With DFT (LDA), we obtain for GeCoSi [F-43m] a density of states N(E) averaged over approximately EF ± 0.2 eV of 0.405 states/eV per atom and a Fermi velocity averaged over the Fermi surface of 6.788 10⁵ m/s.
Calculations on Pt2SSe2Te [#6] (ε_biax = -3.6% in the (100) plane) with PBE+D3(BJ) yield a density of states N(E) averaged over approximately EF ± 0.2 eV of 0.247 states/eV per atom, a total energy per atom referenced to zero strain of 30.83 meV atom⁻¹ and a mean biaxial stress (tension positive) of -6.536 GPa.
Calculations on Ti3Nb2N5 [R-3m] (+1.2% shear strain between [11-20] and [0001]) with DFT-PBEsol yield a density of states N(E) averaged over approximately EF ± 0.2 eV of 0.402 states/eV per atom.
Calculations on ordered Sn0.5Ge0.5 [#160] (under biaxial strain of +3% in the (0001) plane, other dimensions fixed) with DFT-PBEsol yield a density of states N(E) averaged over approximately EF ± 0.2 eV of 0.182 states/eV per atom and a mean biaxial stress (tension positive) of 2.971 GPa.
With rev-vdW-DF2, we obtain for intermetallic AlW2 [#69] a density of states N(E) averaged over approximately EF ± 0.2 eV of 0.534 states/eV per atom and a Fermi velocity averaged over the Fermi surface of 5.628 10⁵ m/s.
Calculations on intermetallic Li4AuInPb2 [#166] with revPBE yield a density of states N(E) averaged over approximately EF ± 0.2 eV of 0.319 states/eV per atom.
With revPBE, we obtain for tin selenide (SnSe) [#194] (remark: doubtful) a density of states N(E) averaged over approximately EF ± 0.2 eV of 0.139 states/eV per atom.
With WC, we obtain for VTi3Si4 [Pm] a density of states N(E) averaged over approximately EF ± 0.2 eV of 0.548 states/eV per atom.
With DFT-PBEsol, we obtain for CoCuAl4 [P4/mmm] a density of states N(E) averaged over approximately EF ± 0.2 eV of 0.509 states/eV per atom.
Calculations on niobium molybdenum oxide (NbMoO5) [#107] (at 5 GPa) with DFT-PBEsol yield a density of states N(E) averaged over approximately EF ± 0.2 eV of 0.268 states/eV per atom.
Calculations on intermetallic Ti2MnOs [#225] with DFT-PBEsol yield a density of states N(E) averaged over approximately EF ± 0.2 eV of 0.670 states/eV per atom, a Fermi velocity averaged over the Fermi surface of 4.214 10⁵ m/s, a spin polarization near EF of -29.51 % and a max. atomic spin moment ms of 0.714 μB.
Calculations on ordered W0.25Mo0.75N [#164] (uniaxially strained by -0.75% along [0001]) with DFT-PBEsol yield a density of states N(E) averaged over approximately EF ± 0.2 eV of 0.358 states/eV per atom, a total energy per atom referenced to zero strain of 1.365 meV atom⁻¹ and a stress along the uniaxial loading direction (positive for tension) of -5.569 GPa.
Calculations on MoFe [Cmme] (-1% uniaxial strain along [100]) with DFT (LDA) yield a density of states N(E) averaged over approximately EF ± 0.2 eV of 0.782 states/eV per atom, a spin polarization near EF of 2.89 % and a max. atomic spin moment ms of 2.165 μB.
Calculations on calcium titanium ruthenium oxide (Ca2TiRuO6) [#87] with DFT-PBE yield a density of states N(E) averaged over approximately EF ± 0.2 eV of 0.249 states/eV per atom and a spin polarization near EF of -95.63 %.
Calculations on titanium chromium nitride (Ti2CrN3) [#164] (uniaxially strained by +3% along [0001]) with DFT-PBE yield a density of states N(E) averaged over approximately EF ± 0.2 eV of 0.478 states/eV per atom, a spin polarization near EF of 11.24 %, a max. atomic spin moment ms of 2.389 μB, a total energy per atom referenced to zero strain of 8.494 meV atom⁻¹ and a stress along the uniaxial loading direction (positive for tension) of 10.31 GPa.
Calculations on Au2SnPSb [#38] with DFT (r2SCAN) yield a density of states N(E) averaged over approximately EF ± 0.2 eV of 0.296 states/eV per atom.
Calculations on intermetallic FeCoNi2 [#25] with DFT-PBEsol yield a density of states N(E) averaged over approximately EF ± 0.2 eV of 0.721 states/eV per atom, a spin polarization near EF of -57.79 % and a max. atomic spin moment ms of 2.776 μB.
Calculations on Pd6Ge2Si [P-62m] (+3.6% biaxial strain in the (0001) plane, other dimensions held) with DFT-PBE yield a density of states N(E) averaged over approximately EF ± 0.2 eV of 0.276 states/eV per atom and a mean biaxial stress (tension positive) of 10.60 GPa.
With TPSS, we obtain for manganese telluride (MnTe) [#194] (remark: not the ground state) a density of states N(E) averaged over approximately EF ± 0.2 eV of 0.832 states/eV per atom, a Fermi velocity averaged over the Fermi surface of 3.808 10⁵ m/s, a spin polarization near EF of -26.76 % and a max. atomic spin moment ms of 3.682 μB. Experiment gives it an ordered moment of 4.62 μB (for Mn, at 2 K, by neutron diffraction, on a single crystal).
With DFT-PBEsol, we obtain for a 2D sheet of TaRe2S5Se (remark: doubtful: the average over energy may be far from the value at the Fermi level itself, and can even change the other way) a density of states N(E) averaged over approximately EF ± 0.2 eV of 0.397 states/eV per atom.
With PBE+D3(BJ), we obtain for AlPNAs [#187] (at the lattice parameters of AlBNAs) a density of states N(E) averaged over approximately EF ± 0.2 eV of 0.211 states/eV per atom and a Fermi velocity averaged over the Fermi surface of 12.27 10⁵ m/s.
Calculations on hafnium tantalum silicide (HfTaSi2) [#123] with DFT (r2SCAN) yield a density of states N(E) averaged over approximately EF ± 0.2 eV of 0.476 states/eV per atom, a Fermi velocity averaged over the Fermi surface of 5.408 10⁵ m/s, a GH of 66.45 GPa, an E_VRH of 173.0 GPa, an elastic constant C11 of 228.4 GPa and an elastic constant C12 of 157.5 GPa.
Calculations on LaNbO3 [Pm-3m] with DFT (LDA) yield a density of states N(E) averaged over approximately EF ± 0.2 eV of 0.495 states/eV per atom.
Calculations on NdSe [Fm-3m] (on the lattice of NdTe) with AM05+SOC yield a density of states N(E) averaged over approximately EF ± 0.2 eV of 4.844 states/eV per atom, a Fermi velocity averaged over the Fermi surface of 0.430 10⁵ m/s and a max. atomic spin moment ms of 3.531 μB. Experiment gives unstrained NdSe (cubic, Fm-3m) an ordered moment of 1.57 μB (for Nd, 4.2 K).